According to PBEsol, CSi$_{3}$ in R3m, #160 has a lattice constant a of 3.292 Å and a lattice constant c of 18.05 Å.
According to PBEsol, a Te atom occupying an As lattice site ($\mathrm{Te_{As}}$) (site 1 of 2) in Al$_{3}$AsSb$_{2}$ in P3m1, #156 (25% Te) has a lattice constant a of 4.284 Å, a lattice constant c of 20.99 Å, a mean distance from the doped site to its 4 nearest neighbours of 2.697 Å and a change in volume per atom of 2.499 %.
As measured, Sn3N4 (γ, spinel, Fd-3m) has a density of 7.42 g/cm³. According to PBE, β-tin nitride in P6$_{3}$/m, #176 has a lattice constant a of 8.941 Å, a lattice constant c of 3.470 Å, a density of 5.698 g/cm³, a mean distance to the nearest neighbour of 2.052 Å and a shortest distance between two atoms of 2.049 Å.
According to PBE+D3(BJ), W$_{2}$MoS$_{4}$Se$_{2}$ in Cm, #8 has a lattice constant a of 12.41 Å, a lattice constant b of 3.198 Å, a lattice constant c of 9.613 Å, a density of 7.640 g/cm³, a mean distance to the nearest neighbour of 2.430 Å and a β of the conventional cell of 121.3 °.
At the PBE+D3(BJ) level, ordered In$_{0.25}$Ga$_{0.75}$Se$_{0.5}$S$_{0.5}$ in P3m1, #156 shows a lattice constant a of 3.755 Å and a lattice constant c of 15.98 Å.
According to PBEsol, Pb$_{3}$HgSeTe$_{3}$ in Amm2, #38 has a lattice constant a of 4.532 Å, a lattice constant b of 12.12 Å, a lattice constant c of 9.267 Å, a density of 8.377 g/cm³, a mean distance to the nearest neighbour of 2.900 Å and a mean distance from Pb to its 2 nearest neighbours of 2.990 Å.
As measured, CaPd2Ge2 (I4/mmm) has a = 4.322, c = 9.967 Å (ThCr2Si2-type tetragonal, 300 K, powder XRD). At the r2SCAN level, CaPd2Ge2 in I4/mmm shows a lattice constant a of 4.308 Å and a lattice constant c of 10.12 Å.
At the PBE level, a Pb atom occupying a Tl lattice site ($\mathrm{Pb_{Tl}}$) in Y$_{3}$TlZnP$_{4}$ in P$\bar{4}$3m, #215 (1 in 4) shows a lattice constant a of 6.465 Å, a mean distance from the doped site to its 4 nearest neighbours of 2.988 Å and a change in volume per atom of -1.038 %.
At the r²SCAN+D3(BJ) level, Sn$_{3}$ZnO$_{4}$ in Pmm2, #25 shows a lattice constant a of 3.790 Å, a lattice constant b of 7.615 Å, a lattice constant c of 4.714 Å, a density of 5.926 g/cm³, a mean distance to the nearest neighbour of 2.101 Å and a mean spacing of the layers of 4.714 Å.
At the PBEsol level, ordered PbZr$_{0.5}$Ti$_{0.5}$O$_{3}$ in Pmm2, #25 shows a lattice constant a of 4.008 Å, a lattice constant b of 7.934 Å and a lattice constant c of 4.274 Å.
Experimentally, Sc7Cl10 (C2/m) has a = 18.62, b = 3.537, c = 12.25 Å (single crystal, single-crystal X-ray diffraction, on the paper's own axes). At the PBEsol level, Sc$_{7}$Cl$_{10}$ (heptascandium decachloride) in C2/m, #12 shows a lattice constant a of 18.79 Å, a lattice constant b of 3.498 Å and a lattice constant c of 12.20 Å.
According to PBE, a C atom occupying a P lattice site ($\mathrm{C_{P}}$) in ordered InP$_{0.5}$Sb$_{0.5}$ in R3m, #160 (14.3% C) has a lattice constant a of 4.363 Å, a lattice constant c of 21.97 Å, a mean distance from the doped site to its 4 nearest neighbours of 2.269 Å and a change in volume per atom of -3.560 %.
At the PBEsol level, Al substituting for Ge in Ge3Si3N8 in P-6 (16.7% Al) shows a lattice constant a of 7.860 Å, a lattice constant c of 2.991 Å, a mean distance from the doped site to its 4 nearest neighbours of 1.844 Å and a change in volume per atom of 0.328 %.
Experimentally, YBi (Fm-3m) has a = 6.261 Å. At the PBEsol level, rock-salt YBi in Fm-3m shows a lattice constant a of 6.238 Å, a density of 8.152 g/cm³, a mean distance to the nearest neighbour of 3.119 Å and a shortest distance between two atoms of 3.119 Å.
At the PBE+D3(BJ) level, HfZrS4 in P-3m1 (under +1.5% of biaxial strain in the (0001) plane) shows a lattice constant a of 3.670 Å and a lattice constant c of 11.39 Å.
According to PBE, a Sn atom occupying an In lattice site ($\mathrm{Sn_{In}}$) in ordered In$_{0.5}$Ga$_{0.5}$As$_{0.5}$Sb$_{0.5}$ in P3m1, #156 (11.1% Sn) has a lattice constant a of 4.400 Å, a lattice constant c of 7.175 Å, a mean distance from the doped site to its 4 nearest neighbours of 2.761 Å and a change in volume per atom of 0.835 %.
At the r2SCAN level, GaZnInO$_{4}$ in R3m, #160 shows a lattice constant a of 3.311 Å and a lattice constant c of 25.76 Å.
According to PBE, a Bi atom occupying a W lattice site ($\mathrm{Bi_{W}}$) in NbWCN in Pmm2, #25 (25% Bi) has a lattice constant a of 2.938 Å, a lattice constant b of 3.027 Å, a lattice constant c of 5.166 Å, a mean distance from the doped site to its 6 nearest neighbours of 2.434 Å and a change in volume per atom of 6.342 %.
At the PBE level, CsCu$_{4}$As$_{3}$ in P4/mmm, #123 shows a lattice constant a of 4.119 Å and a lattice constant c of 10.13 Å.
At the PBEsol level, AgCuIn$_{4}$ in I422, #97 shows a lattice constant a of 6.739 Å and a lattice constant c of 5.408 Å.
At the PBE level, Zr substituting for Y in YScCo4B4 in P4/mmm (1 in 4) shows a lattice constant a of 3.504 Å, a lattice constant c of 8.830 Å, a mean distance from the doped site to its 16 nearest neighbours of 2.851 Å and a change in volume per atom of -1.907 %.
According to PBE, an In atom occupying a Si lattice site ($\mathrm{In_{Si}}$) (site 4 of 10) in GeSi$_{5}$ in P3m1, #156 (2.5% In) has a lattice constant a of 3.899 Å, a lattice constant c of 19.38 Å, a mean distance from the doped site to its 4 nearest neighbours of 2.552 Å and a change in volume per atom of 1.200 %.
At the r2SCAN level, Al substituting for Ga in zinc-blende GaP in F-43m (1 in 16) shows a lattice constant a of 5.450 Å, a mean distance from the doped site to its 4 nearest neighbours of 2.361 Å and a change in volume per atom of 0.080 %.
When SnO2 (P42/mnm) is measured, a = 4.754 Å (cassiterite). According to PBEsol, rutile tin dioxide in P4$_{2}$/mnm, #136 has a lattice constant a of 4.773 Å and a lattice constant c of 3.217 Å.
At the r2SCAN level, Ag substituting for Pt (site 3 of 3) in Pt8In2As in P4/mmm (12.5% Ag) shows a lattice constant a of 4.059 Å, a lattice constant c of 11.05 Å, a mean distance from the doped site to its 12 nearest neighbours of 2.863 Å and a change in volume per atom of 1.007 %.
According to PBE, a Si atom occupying a B lattice site ($\mathrm{Si_{B}}$) in GaBAs$_{2}$ in P$\bar{4}$m2, #115 (1 in 8) has a lattice constant a of 3.755 Å, a lattice constant c of 5.437 Å, a mean distance from the doped site to its 4 nearest neighbours of 2.439 Å and a change in volume per atom of 3.025 %.
According to r²SCAN+rVV10, a P atom occupying a Te lattice site ($\mathrm{P_{Te}}$) (site 3 of 6) in ordered MoTe$_{1.5}$S$_{0.5}$ in Cm, #8 (16.7% P) has a lattice constant a of 27.38 Å, a lattice constant b of 3.421 Å, a lattice constant c of 5.922 Å, a mean distance from the doped site to its 3 nearest neighbours of 2.408 Å and a change in volume per atom of -5.576 %.
According to PBEsol, a Ni atom occupying a Co lattice site ($\mathrm{Ni_{Co}}$) in V$_{6}$IrCo in Pm$\bar{3}$, #200 (1 in 4) has a lattice constant a of 4.670 Å, a mean distance from the doped site to its 12 nearest neighbours of 2.615 Å and a change in volume per atom of 0.145 %.
According to PBE+D3(BJ), a Br atom occupying a S lattice site ($\mathrm{Br_{S}}$) in ZrSnSSe$_{3}$ in P3m1, #156 (1 in 4) has a lattice constant a of 3.751 Å, a lattice constant c of 12.07 Å, a mean distance from the doped site to its 3 nearest neighbours of 2.816 Å and a change in volume per atom of 0.898 %.
At the PBE level, WSiC$_{2}$ in P3m1, #156 shows a lattice constant a of 3.116 Å and a lattice constant c of 11.14 Å.
At the PBEsol level, ordered Mg$_{0.25}$Cd$_{0.5}$Zn$_{0.25}$O in R3m, #160 shows a lattice constant a of 3.371 Å and a lattice constant c of 34.01 Å.
According to PBEsol, a two-dimensional crystal of TiSSe has a lattice constant a of 3.410 Å, a mean distance to the nearest neighbour of 2.443 Å, a height between the outermost atoms of 2.976 Å and a mean distance from Ti to its 6 nearest neighbours of 2.470 Å.